How well do first-principles methods describe CaIrSi3 (I4mm)?

### Lattice constant a
| source | value | notes |
|---|---|---|
| PBEsol | 4.168 Å | calculated |
| PBE | 4.217 Å | calculated |
| experiment | 4.196 Å | 298 K, powder X-ray diffraction |
| experiment | 4.183 Å | tetragonal, noncentrosymmetric CeRhSi3 type, 100 K, synchrotron powder XRD |

### Band gap
| source | value | notes |
|---|---|---|
| LDA (VWN) | 0.00 eV | calculated |
| LDA | 0.00 eV | calculated |
| PW91 | 0.00 eV | calculated |
| vdW-DF-cx | 0.00 eV | calculated |
| HSE12s | 0.00 eV | calculated |
| LAK | 0.00 eV | calculated |
| AM05 | 0.00 eV | calculated |
| PBE | 0.00 eV | calculated |
| PBEsol+U+SOC | 0.00 eV | calculated |
| PBEsol+U | 0.00 eV | calculated |
| PBEsol | 0.00 eV | calculated |
| r2SCAN | 0.00 eV | calculated |
| r2SCAN+rVV10 | 0.00 eV | calculated |
| experiment | 0 eV | a metal, no gap |

### Lattice constant c
| source | value | notes |
|---|---|---|
| PBE | 9.891 Å | calculated |
| PBEsol | 9.842 Å | calculated |
| experiment | 9.873 Å | tetragonal, noncentrosymmetric CeRhSi3 type, 100 K, synchrotron powder XRD |
| experiment | 9.871 Å | 298 K, powder X-ray diffraction |